Calculated properties

## ordered NiGe0.375Si0.625 (Pm), biaxial ε∥ = -2.25%, (001) plane
r2SCAN meta-GGA results
volume: 12 Å³/atom

## MnPt2Fe (Pmmm)
DFT (PBEsol) results
remark: not the ground state
volume: 14 Å³/atom

## ordered Sn0.25Ge0.25Si0.5O2 (Cmmm), at 10 GPa
DFT (PBEsol) results
volume: 9 Å³/atom

## Nb2SnO6 (P-3m1)
DFT (PBEsol) results
volume: 11 Å³/atom
expt.: Nb2SnO6 (C2/c): volume 12.87 Å³/atom (diffraction)

## Al2NP (P3m1)
DFT (PBEsol) results
volume: 15 Å³/atom

## Sb2B3N5 (R3m), at 10 GPa
MACE-MPA-0 (machine-learned potential) results
volume: 10 Å³/atom

## ordered In0.2Ga0.4Al0.4As (R3m)
DFT (PBEsol) results
volume: 24 Å³/atom

## Re2InNaO8 (I-4)
SevenNet-l3i5 (machine-learned potential) results
volume: 17 Å³/atom

## SrPSe3 (P21/c)
DFT (PBE) results
volume: 28 Å³/atom
expt.: volume 26.68 Å³/atom (diffraction)

## Mg8Pt3Ni3Si2 (R32)
DFT (PBE) results
volume: 15 Å³/atom

## ordered In0.5Ga0.5As0.5Sb0.5 (Pmm2)
DFT (PBE) results
volume: 30 Å³/atom

## TiAg4Se2S2 (P-42_1m)
DFT-LDA results
volume: 21 Å³/atom